Lattice constant a: calculated and measured

NaSmSe2 (R-3m): calculated: DFT (PBEsol) 4.205 Å | expt.: 4.202 Å (NaFeO2 type)
BaRhGe3 (I4mm): calculated: DFT (r2SCAN) 4.54 Å | expt.: 4.524 Å
Ho2Co7B3 (P6/mmm): calculated: DFT (PBE) 5.004 Å | expt.: 5.036 Å (298 K); 5.022 Å (298 K); 5.033 Å (298 K)
LiZn (Fd-3m): calculated: DFT-LDA 5.946 Å | expt.: 6.209 Å (B32 (NaTl type)); 6.22 Å (δ'', cF16); 6.221 Å (NaTl type (B32))
CdFe2Sb2P6O24 (R-3): calculated: DFT (PBE) 8.473 Å | expt.: 8.313 Å (295 K, powder X-ray diffraction)
Tl3CoCl5 (I4/mcm): calculated: DFT (r2SCAN) 8.379 Å | expt.: 8.431 Å (Cs3CoCl5 type, powder, X-ray diffraction)
antifluorite Cu2Se (Fm-3m): calculated: DFT (PBE) 5.84 Å | expt.: 5.761 Å (fluorite type); 5.85 Å (berzelianite (cubic)); 5.852 Å (cubic); 5.75 Å (α, cubic)
Sr2YFe3O8 (P4/mmm): calculated: PBE+U 3.891 Å | expt.: 3.875 Å (diffraction)